Calculated properties

In experiments on Mo0.5W0.5Se2 (monolayer, P63/mmc), the optical gap is 1.57 eV (monolayer, 300 K, photoluminescence). According to PBE+D3(BJ), MoWSe4 in P-6m2 has a theoretical energy gap of 0.78 eV.

At the HSE06@PBE level, PbAs2O6 in P-31m (on the lattice of HgAs2O6) shows a theoretical energy gap of 2.86 eV.

According to PBE, orthorhombic BeGeCTe in No. 24 has a theoretical energy gap of 0.00 eV.

When unstrained Ba2ZrTiO6 (alloy, Pm-3m) is measured, the band gap is 3.3 eV (diffuse reflectance). According to r2SCAN, Ba2ZrTiO6 in P4/mmm (-1.6% uniaxial strain along [110]) has a theoretical energy gap of 2.24 eV.

At the TPSS level, tetragonal LiFeP in No. 129 shows a theoretical energy gap of 0.00 eV.

According to HSE06@PBE, SnGeO4 in P21/c (-0.5% biaxial strain in the (001) plane) has a theoretical energy gap of 2.49 eV.

According to PBE, Al3As2Sb in P3m1 has a theoretical energy gap of 0.42 eV.

In the lab, unstrained Si3N4 (amorphous) shows a band gap of 5.0 eV (298 K). At the r²SCAN+rVV10 level, beta-Si$_3$N$_4$ (-2.4% isotropic strain within the (0001) plane) shows a theoretical energy gap of 4.46 eV.

As measured, GeO2 (rutile, P42/mnm) has a band gap of 4.68 eV. According to rSCAN, α-cristobalite GeO$_2$ has a theoretical energy gap of 4.05 eV.

At the PBE level, tetragonal Al$_4$As$_3$PO$_{16}$ in No. 82 ([001] axis strained uniaxially by -3%) shows a theoretical energy gap of 4.39 eV.

According to r2SCAN, MgZnSiO4 in Imma (+2.4% uniaxial strain along [010]) has a theoretical energy gap of 3.77 eV.

At the PBE level, Be2YNbSi2 in P-3m1 shows a theoretical energy gap of 0.00 eV.

According to HSE06@PBE, HgZn7SeTe7 in Pm (-2% uniaxial strain along [001]) has a theoretical energy gap of 1.39 eV.

According to WC, orthorhombic Cs$_2$Ni$_3$P$_2$I$_2$ in No. 42 (under 2 GPa) has a theoretical energy gap of 1.15 eV.

At the PBE level, monoclinic FeCoB$_2$ in No. 11 (+3% [100] uniaxial strain, lateral dimensions fixed) shows a theoretical energy gap of 0.00 eV.

According to WC, HfZrO4 in Cmmm (+1% uniaxial strain along [001]) has a theoretical energy gap of 3.55 eV.

According to PBE0@PBE, monoclinic ZrGeSi$_4$N$_8$ in No. 6 (-3.6% isotropic strain within the (001) plane) has a theoretical energy gap of 4.19 eV.

According to HSE06@PBE, Ga3Al3NAs5 in Pmm2 (-1.6% biaxial strain in the (001) plane) has a theoretical energy gap of 1.10 eV.

At the HSE06 level, SnSi2 in I-4m2 (+1.6% biaxial strain in the (110) plane) shows a theoretical energy gap of 0.84 eV.

At the r²SCAN0 level, rhombohedral NiSnCl$_6$ in No. 146 (at the lattice parameters of NiSnBr$_6$) shows a theoretical energy gap of 4.73 eV.

At the PW91+U level, CoF2 in P42/mnm (+1.6% biaxial strain in the (001) plane) shows a theoretical energy gap of 4.04 eV.

At the GLLB-SC level, a free-standing 2D crystal of AlCl3 shows a theoretical energy gap of 9.21 eV.

According to PBEsol, Hf2PtNiSn2 in R3m (-1.5% biaxial strain in the (0001) plane) has a theoretical energy gap of 0.50 eV.

At the PBE level, BaFe2PbO6 in P4/mmm (on the lattice of SrFe2PbO6) shows a theoretical energy gap of 0.00 eV.

According to HSE06, trigonal Cd$_3$SnS$_2$Se$_2$ in No. 156 (at the lattice parameters of Cd$_3$ZnS$_2$Se$_2$) has a theoretical energy gap of 1.41 eV.

At the HSE06 level, monoclinic Sc$_2$YAlN$_4$ in No. 8 shows a theoretical energy gap of 1.47 eV.

According to PBE0, tetragonal ordered Si$_{0.5}$Ge$_{2.5}$N$_4$ in No. 82 (+1.5% isotropic strain within the (001) plane) has a theoretical energy gap of 4.18 eV.

According to revPBE, Ge2STe in Cm has a theoretical energy gap of 0.42 eV.

When SnO2 (rutile, P42/mnm) at ambient pressure is measured, the band gap is 3.8 eV (powder, UV-vis-NIR diffuse reflectance). According to PW91, trigonal SnO$_2$ in No. 152 (under 5 GPa) has a theoretical energy gap of 1.25 eV.

According to WC, monoclinic ordered TiSi$_{0.5}$Ge$_{0.5}$ in No. 10 (+3% isotropic strain within the (001) plane) has a theoretical energy gap of 0.00 eV.

At the r2SCAN level, TaNb5Sb6 in Cm shows a theoretical energy gap of 0.00 eV.

At the r2SCAN level, tetragonal Ga$_2$AlSb$_3$ in No. 119 shows a theoretical energy gap of 0.74 eV.